Computed values

| formula | symmetry | system | method | remark | electron affinity (EA) [eV] | lab value |
|---|---|---|---|---|---|---|
| (11$\bar{2}$0) Pb$_3$C$_2$Ge surface | P3m1 | 4.0 Å thick layer | DFT-PBE | - | 4.1 | - |
| BiScSn$_2$Sb$_2$Te$_8$ | - | 2D form | DFT-PBE | doubtful | 4.4 | - |
| ZrSSe | P$\bar{3}$m1 | 2D form, 3L | rSCAN | doubtful | 5.4 | - |
| gallium(III) phosphide | - | (110) slab, approximately 10 Å thick | DFT-r2SCAN | - | 4.4 | - |
| (110) ordered Ge$_{0.5}$Si$_{0.5}$O$_2$ surface | C222$_1$ | 15.2 Å thick layer | DFT-PBE | - | 4.3 | - |
| (100) zirconium(IV) selenide surface | Pca2$_1$ | 10.0 Å thick layer | HSE06@PBE | - | 2.8 | ZrSe2 (P-3m1): electron affinity 5.02 eV ((001) face, photoemission threshold minus known band gap) |
| ordered WS$_{1.5}$Se$_{0.5}$ | Pm | 2D form, 1-layer | DFT (LDA) | - | 4.0 | - |
| (11$\bar{2}$0) ordered Hg$_{0.5}$Cd$_{0.5}$Se surface | P3m1 | 4.4 Å thick layer | DFT-PBE | - | 4.0 | - |